We ran PET-MAD-S 1.6 (machine-learned potential) on ZrSc3Sb2 (P-4m2) and found that its formation energy is -0.9 eV per atom. We ran hybrid DFT (HSE06) on CaAgCu4 (F-43m) and found that its density of states within about 0.2 eV of the Fermi level is 0.378 states/eV per atom. We ran DFT-PBEsol on PbLaKF6 (P3) and found that its volume is 15 Å³ per atom. When GaSc2Al2N5 (C2) is calculated with hybrid DFT (HSE06), the mean distance from Al to its 4 nearest neighbours is 1.907 Å and the mean distance from Sc to its 4 nearest neighbours is 2.084 Å. We ran rVV10 on ordered MoS0.75Se0.25Te (P3m1) (under biaxial strain of +0.8% in the (0001) plane) and found that its volume is 23 Å³ per atom. We ran MACE-MPA-0 (machine-learned potential) on Ti2Mo2N3 (C2/m) and found that its bulk modulus is 245 GPa. We ran PET-OMat-S (machine-learned potential) on MnScAlS2Se2 (P1) and found that its elastic Debye temperature is 201.0 K. We ran SCAN+rVV10 on Cd3Te2Se (Cm) (remark: doubtful: it includes the strain energy of another functional's geometry) and found that its formation energy is -0.5 eV per atom. We ran DFT (r2SCAN) on Mg2AgInSe4 (I-42m) (at 4 GPa) and found that its change in volume is -6.675 %. When ordered Hf0.5Zr0.5RuSb (P-4m2) is calculated with optB88-vdW, the volume is 21 Å³ per atom. We ran GW (G0W0@HSE06) on GaO (gallium monoxide) (Immm) (at 4 gigapascals) and found that its computed smallest direct gap is 4.326 eV. When V3Hf3C2N4 (P3m1) is calculated with MACE-MPA-0 (machine-learned potential), the shear modulus (Hill average) is 131.0 GPa, the Young's modulus (Hill average) is 334.5 GPa, the elastic constant C11 is 431.1 GPa, the elastic constant C12 is 166.2 GPa, the elastic constant C13 is 166.9 GPa and the elastic constant C33 is 391.0 GPa. We ran DFT-PBEsol on In2Ga2P3Bi (Cmm2) and found that its formation energy is -0.1 eV per atom. We ran SCAN on Cu4RuHf (F-43m) and found that its density of states within about 0.2 eV of the Fermi level is 0.823 states/eV per atom. When SnNiSb (F-43m) is calculated with DFT (r2SCAN), the density of states within about 0.2 eV of the Fermi level is 0.568 states/eV per atom, the mean Fermi velocity is 7.163 10⁵ m/s, the Drude plasma energy (mean over directions) is 6.217 eV and the resistivity times mean free path, ρλ (mean over directions) is 9.628 10⁻¹⁶ Ω m². When Ba2SrY (Cmmm) is calculated with DFT (r2SCAN), the density is 3.699 g/cm³, the mean distance to the nearest neighbour is 3.883 Å, the lattice constant a is 4.683 Å, the lattice constant b is 6.524 Å, the lattice constant c is 13.26 Å and the mean distance from the Y site to its 14 nearest neighbours is 4.187 Å. We ran vdW-DF2 on SnMgLi2Se4 (P2/m) and found that its computed band gap is 0.0 eV. Experimentally, SnMgLi2Se4 (orthorhombic) has a band gap of 2.62 eV. We ran r2SCAN+rVV10 on AlIn2BAs4 (Amm2) (under biaxial strain of +0.75% in the (001) plane) and found that its energy relative to the unstrained cell is 0.856 meV/atom and its mean in-plane stress, positive in tension is 0.795 GPa. When TaNbSi (Fmmm) is calculated with DFT (r2SCAN), the volume is 16 Å³ per atom. We ran r2SCAN+rVV10 on AlMoW4 (P4/mmm) and found that its volume is 16 Å³ per atom. When ScLuGe2 (Amm2) is calculated with hybrid DFT (HSE06) (remark: doubtful: it includes the strain energy of another functional's geometry), the formation energy is -0.9 eV per atom. When GaCuSTe (I212121) (lattice fixed to that of CuAlSTe) is calculated with DFT (LDA), the computed smallest direct gap is 0.503 eV. When gamma-germanium nitride (+2% uniaxial strain parallel to [001]) is calculated with evGW0@PBEsol, the computed band gap is 3.1 eV. We ran DFT (r2SCAN) on Au2Al2SSe3 (C2) and found that its hole mass (harmonic mean over directions) is 1.068 m_e. We ran SevenNet-l3i5 (machine-learned potential) on Co2SrGe2 (I4/mmm) (remark: without LO-TO splitting) and found that its highest zone-center phonon is 264 cm⁻¹. We ran DFT-PBEsol on Mo5Sc (Cmmm) and found that its bulk modulus is 220 GPa. We ran hybrid DFT (HSE06) on MnAgO2 (C2/m) (remark: not the ground state) and found that its largest spin moment on one atom is 3.519 μB. When ScPO4 (scandium phosphate) (Cmmm) is calculated with DFT (r2SCAN), the computed band gap is 1.8 eV. Measurements on ScPO4 (I41/amd) find an optical gap of 7.5 eV (powder, exciton peak in VUV luminescence excitation spectrum). When ordered AlSBr0.25Cl0.25I0.5 (P1) is calculated with HSE06+D3(BJ), the lowest optical phonon at the zone centre (negative if imaginary) is 39.86 cm⁻¹. We ran MEAM (force field) on Ni7Mn (Fm-3m) (under biaxial strain of -0.75% in the (001) plane) (remark: without LO-TO splitting) and found that its highest zone-center phonon is 333 cm⁻¹. We ran hybrid DFT (HSE06) on B2NP (Pmn21) (remark: doubtful: it includes the strain energy of another functional's geometry) and found that its formation energy is -0.4 eV per atom. We ran hybrid DFT (HSE06) on MgYAu2Zn2 (P-3m1) and found that its density of states within about 0.2 eV of the Fermi level is 0.388 states/eV per atom, its shear modulus (Hill average) is 29.67 GPa, its Young's modulus (Hill average) is 79.66 GPa, its elastic constant C11 is 154.9 GPa, its elastic constant C12 is 89.83 GPa and its elastic constant C13 is 50.96 GPa.